Computed values

Task: estimate the DFT-HSE06 result for a neutral oxygen self-interstitial in TiSiO₄ (P4̄2₁m) (48-site supercell).
Answer: calculated largest Eg near the Fermi energy 3.598 eV and calculated E_LUMO − E_HOMO 3.598 eV

Q: What does rSCAN give for Ca substituting for Zr in c-Zr3N4 (I-43d) (1 in 12)?
A: The calculated largest Eg near the Fermi energy is 1.256 eV and the calculated E_LUMO − E_HOMO is 0.000 eV.
As measured, undoped Zr3N4 (cubic Th3P4 type, I-43d) has a band gap of 1.6 eV (direct; spectroscopy combined with theory, soft X-ray spectroscopy).

Q: What does r2SCAN0 give for a substitutional gadolinium impurity at the calcium site in CaSnO₃ (R3̄) (with 25% gadolinium)?
A: The calculated largest Eg near the Fermi energy is 4.656 eV and the calculated E_LUMO − E_HOMO is 0.000 eV.
Measurements on undoped CaSnO3 (R-3) find a band gap of 4.4 eV (powder, optical absorption).

Q: What does HSEsol give for Sc₃InN₄ (Cmmm)?
A: The calculated largest Eg near the Fermi energy is 1.721 eV and the calculated E_LUMO − E_HOMO is 1.721 eV.

Task: estimate the r2SCAN0 result for a neutral sulfur vacancy (site 6 of 10) in W₄MoS₁₀ (R3m) (45-site supercell) (remark: doubtful).
Answer: calculated largest Eg near the Fermi energy 1.304 eV

Q: What does GW (G₀W₀@PBE) give for RbKAlF₅ (Pmmm)?
A: The calculated largest Eg near the Fermi energy is 10.14 eV and the calculated E_LUMO − E_HOMO is 10.14 eV.

Q: What does mTASK give for a substitutional chlorine impurity at the nitrogen site (site 2 of 2) in beta-NaFeO2-type MgSiN₂ (1 of 16 replaced)?
A: The calculated largest Eg near the Fermi energy is 3.027 eV and the calculated E_LUMO − E_HOMO is 2.534 eV.
In the lab, undoped MgSiN2 (wurtzite-type superstructure, orthorhombic, Pna21) shows a band gap of 5.6 eV (powder, X-ray absorption and emission spectroscopy).

Task: estimate the DFT-HSE06 result for a substitutional magnesium impurity at the indium site (site 2 of 2) in ScIn₂GaN₄ (R3m) (1 of 8 replaced) (remark: doubtful: a missing or small moment may come from starting with too little spin, or none).
Answer: calculated largest Eg near the Fermi energy 2.386 eV and calculated E_LUMO − E_HOMO 0.000 eV

Q: What does DFT-HSE06 give for ε-FeSi?
A: The calculated largest Eg near the Fermi energy is 1.495 eV and the calculated E_LUMO − E_HOMO is 1.495 eV.
In experiments on it, the band gap is 0.06 eV (cubic, approximate, below 100 K; gap closes at higher temperature).

Task: estimate the DFT-HSE06 result for LiZnPO₄ (I4̄).
Answer: calculated largest Eg near the Fermi energy 6.245 eV and calculated E_LUMO − E_HOMO 6.245 eV

Q: What does PBE0 give for chalcopyrite-type CuPN₂?
A: The calculated largest Eg near the Fermi energy is 4.086 eV and the calculated E_LUMO − E_HOMO is 4.086 eV.

Task: estimate the DFT-HSE06 result for Ga substituting for Si (site 4 of 4) in SnSi2Ge3 (Pm) (12.5% Ga).
Answer: calculated largest Eg near the Fermi energy 0.394 eV and calculated E_LUMO − E_HOMO 0.000 eV